Calculated properties

Calculations on Ga2PSb [P-4m2] with DFT-PBE yield a ΔH_f of -0.22 eV per atom.

With DFT-PBEsol, we obtain for CaSnGe2 [P4/mmm] a ΔH_f of -0.33 eV per atom.

With DFT-r2SCAN, we obtain for HfSnSiGeO8 [Cm] (remark: doubtful: it includes the strain energy of another functional's geometry) a ΔH_f of -2.45 eV per atom.

Calculations on SrNb2O6 [P4/mmm] with DFT-PBEsol yield a ΔH_f of -2.96 eV per atom.

With DFT-PBE, we obtain for Mg3V9FeSi5 [P-62m] a ΔH_f of -0.14 eV per atom.

With SCAN, we obtain for MgZnO2 [R-3m] (remark: doubtful: it includes the strain energy of another functional's geometry) a ΔH_f of -2.30 eV per atom.

With PET-OMat-S (machine-learned potential), we obtain for B2 RuTi [Pm-3m] a ΔH_f of -0.74 eV per atom. Measurements on RuTi (Pm-3m) find a formation enthalpy of -154 kJ/mol (calorimetry).

Calculations on Li2AgSn [Fm-3m] with DFT (LDA) yield a ΔH_f of -0.36 eV per atom.

With DFT-PBEsol, we obtain for HgZnSeTe [R3m] a ΔH_f of -0.29 eV per atom.

Calculations on WMo3 [P4/mmm] with PET-OMat-S (machine-learned potential) yield a ΔH_f of -0.01 eV per atom.

With DFT-PBE, we obtain for Ge2InNbO6 [Amm2] a ΔH_f of -1.73 eV per atom.

With DFT-r2SCAN, we obtain for ZrMoS4 [P2/m] (remark: doubtful: it includes the strain energy of another functional's geometry) a ΔH_f of -1.16 eV per atom.

Calculations on Nd2Fe3Ni9As7 [P-6] with DFT-PBE yield a ΔH_f of -0.50 eV per atom.

With DFT (LDA), we obtain for Fe3NiO [Pm-3m] a ΔH_f of -0.30 eV per atom.

Calculations on HfScAuGa [F-43m] with PET-OMat-S (machine-learned potential) yield a ΔH_f of -0.50 eV per atom.

With BLYP, we obtain for KLaRu2Se6 [P4/mmm] (remark: doubtful: it includes the strain energy of another functional's geometry) a ΔH_f of -0.65 eV per atom.